Calculated properties

BiSbSeTe2 in P2/m / DFT-LDA / compression modulus: 40 GPa
Ag3Cu2 in #12 / r²SCAN / volume per atom: 15.0 Å3/atom
Ge2Pb3Si4Sn3 in #8 / DFT-LDA / isotropic aggregate V_S: 2.404 km/s / θ_D^el: 264.6 K
AgHf2NZr in #123 / HSE / mean density of states in a window of roughly ±0.2 eV centred on E_F: 0.338 states/eV per atom
Ca2SSe5Sn4 in #65 / HSE / formation energy: -0.99 eV atom⁻¹
CaIrTi in #129 / r²SCAN / formation energy: -0.64 eV atom⁻¹
BaCdO2 in #166 / PET-OMAD-S (machine-learned potential) / softest optical mode frequency at q = 0 (negative if unstable): 78.66 1/cm
B2LaRu2 in #70 / HSE / θ_D^el: 382.1 K; vs observed: B2LaRu2 (B2LaRu2-type orthorhombic, F222): Debye temperature 343 K (ceramic, calorimetric, heat capacity)
CaMgO2 in #166 / EV93 / one-third of the trace of the high-frequency dielectric tensor: 3.486 / static refractive index n(0) averaged over directions: 1.867 / extraordinary minus ordinary refractive index: -0.002
RaSe3Sr2 in #164, ε_biax = +2% in the (11-20) plane / GGA-PBEsol / static k value: 13.2
RbCuS in I4/mmm, started as I4/mmm / GGA-PBEsol (remark: without LO-TO splitting) / highest phonon wavenumber at q = 0 (without LO–TO splitting): 423 1/cm
Ca2MgN2 in #12, ε_biax = +0.5% in the (001) plane / HSE (remark: without LO-TO splitting) / highest phonon wavenumber at q = 0 (without LO–TO splitting): 576 1/cm
Mg2O6SbY in #146 / r²SCAN / softest optical mode frequency at q = 0 (negative if unstable): 174.5 1/cm / one-third of the trace of the high-frequency dielectric tensor: 3.542 / static refractive index n(0) averaged over directions: 1.882 / extraordinary minus ordinary refractive index: -0.026
zincblende mercury selenide in #216, ε_biax = -1% in the (111) plane / GGA-PBEsol / E(ε) − E(0): 1.545 meV per atom / mean in-plane stress σ_∥ (positive = tensile): -0.837 GPa
rubidium dichloroiodide (RbICl2) in #194, with the lattice vectors of KICl2 / HSE / theoretical energy band gap: 3.35 eV
Mo9NbW2 in #71, ε_biax = -1.5% in the (010) plane / AM05 / mean density of states in a window of roughly ±0.4 eV centred on E_F: 0.573 states/eV per atom